Simulation summary

* rock salt ScN (Fm-3m): PBEsol+SOC near-Fermi-level density of states (DOS, window half-width ≈ 0.4 eV) 0.042 states/eV per atom
* YCo3B2 (P6/mmm): r²SCAN near-Fermi-level density of states (DOS, window half-width ≈ 0.4 eV) 0.575 states/eV per atom
* HfZrC2 (P4/nmm), (2+2) SL: PBEsol near-Fermi-level density of states (DOS, window half-width ≈ 0.4 eV) 0.157 states/eV per atom
* RhAl (R-3m): PBEsol (remark: doubtful) near-Fermi-level density of states (DOS, window half-width ≈ 0.4 eV) 0.286 states/eV per atom
* CsCl-type IrAl: PBEsol (remark: doubtful) near-Fermi-level density of states (DOS, window half-width ≈ 0.4 eV) 0.267 states/eV per atom
* B2 CoAl (Pm-3m): rSCAN near-Fermi-level density of states (DOS, window half-width ≈ 0.4 eV) 0.454 states/eV per atom
* CoRu3Al4 (Im-3m): PBEsol near-Fermi-level density of states (DOS, window half-width ≈ 0.4 eV) 0.674 states/eV per atom, Hill-averaged shear modulus GH 113.1 GPa, E_Hill 288.0 GPa, highest Γ-point phonon frequency of the simulation cell 389.2 cm⁻¹, RuAl–CoAl mixing energy (Pm-3m endmembers as reference) 4.763 meV/atom, νH 0.274
* LaSn2Pb (P4/mmm): PBEsol near-Fermi-level density of states (DOS, window half-width ≈ 0.4 eV) 0.576 states/eV per atom, Hill-averaged shear modulus GH 29.19 GPa, E_Hill 75.42 GPa, highest Γ-point phonon frequency of the simulation cell 139.8 cm⁻¹, LaPb3–LaSn3 mixing energy (Pm-3m endmembers as reference) 7.865 meV/atom, νH 0.292
* Co3NiAl4 (Im-3m): PBE near-Fermi-level density of states (DOS, window half-width ≈ 0.4 eV) 0.527 states/eV per atom, spin polarization around the Fermi energy 13.97 %, largest local spin magnetic moment μ_spin 0.225 Bohr magnetons
* YOs2 (P6_3/mmc), lattice fixed to that of ZrOs2: PBEsol near-Fermi-level density of states (DOS, window half-width ≈ 0.4 eV) 0.890 states/eV per atom
* Y2BiAs (P4/mmm): LDA near-Fermi-level density of states (DOS, window half-width ≈ 0.4 eV) 0.123 states/eV per atom
* B2 MgAg: RPBE near-Fermi-level density of states (DOS, window half-width ≈ 0.4 eV) 0.296 states/eV per atom
* hcp Al (P63/mmc): PBEsol near-Fermi-level density of states (DOS, window half-width ≈ 0.4 eV) 0.410 states/eV per atom, isotropically averaged Drude plasma energy 12.77 eV, ab-plane unscreened plasma frequency 12.52 eV, ħω_p,c 13.25 eV, bulk resistivity × MFP, directional mean 4.768 10⁻¹⁶ Ω m², resistivity–mean free path product in the basal plane 4.961 10⁻¹⁶ Ω m² [lab value: Al (Fm-3m): plasma energy 15.2 eV (from fit of measured dielectric function to free-electron model, optical), plasma energy 12.5 eV (Drude fit to optical data), plasma energy 14.9 eV, product of resistivity and mean free path 7.6 10⁻¹⁶ Ω m² (single crystal, by Fuchs' model, residual resistivity against thickness)]
* Hf3Ti (Pm-3m): PW91 near-Fermi-level density of states (DOS, window half-width ≈ 0.4 eV) 1.497 states/eV per atom
* face-centered cubic Pd: PBEsol (remark: doubtful) near-Fermi-level density of states (DOS, window half-width ≈ 0.4 eV) 1.627 states/eV per atom
* Mg4NiAg3Sb4 (P-43m): PBEsol near-Fermi-level density of states (DOS, window half-width ≈ 0.4 eV) 0.239 states/eV per atom, highest Γ-point phonon frequency of the simulation cell 220.8 cm⁻¹